DFT results

compound, symmetry, case, theory, result, experiment
cubic palladium diantimonide, Fm-3m, -, DFT-PBEsol, volume 23.2 Å3/atom, PdSb2 (Pa-3): volume 22.45 Å³/atom (diffraction)
rhombohedral CaReF6, R-3, -2% biaxial strain in the (11-20) plane, DFT-PBEsol, largest atomic spin magnetic moment 1.701 Bohr magnetons; strain energy per atom 1.363 meV atom⁻¹; half-trace of the in-plane stress tensor (compression negative) -0.603 GPa, -